At the DFT (PBEsol) level, Al₂CoPd₆ [Fmmm] (remark: not the ground state) shows a lowest Γ-point phonon frequency excluding acoustic modes (imaginary reported as negative) of 104.2 cm-1.
According to DFT (PBEsol), CeZnGe [P63/mmc] has a C13 of 47.57 GPa, a C33 of 94.76 GPa, a C44 of 73.70 GPa, a largest atomic spin magnetic moment of 0.561 μB, a νH of 0.185 and a longitudinal wave velocity of the polycrystalline aggregate of 4.658 km s⁻¹.
According to DFT (r2SCAN), B₆Co₂HfV [C2/m] has an E_f of -0.60 eV atom⁻¹.
At the DFT (r2SCAN) level, IrPd₂ [I4/mmm] (at the lattice parameters of CoPd₂) shows a computed Eg of 0.00 eV.
At the DFT (PBEsol) level, InAlAsSb [P21/m] shows a cell volume per atom of 23.5 A^3/atom.
According to DFT (r2SCAN), Ga2Al3AsSb4 [Cm] (-1% uniaxial strain along [010]) has a directionally averaged hole effective mass (harmonic mean) of 0.154 m_0, an energy relative to the unstrained structure of 0.822 meV atom⁻¹ and an applied uniaxial stress (σ > 0 for tension) of -0.918 GPa.
According to DD-RSH-CAM, Cs2TiI6 [Fm-3m] has a computed Eg of 2.90 eV. In the lab, it shows an optical gap of 1.02 eV (powder, indirect optical onset).
According to r2SCAN+D3(BJ), Hf₃Se₇Te₃Zr₂ [P3m1] has a DOS within ~0.4 eV of EF of 0.180 states/eV per atom.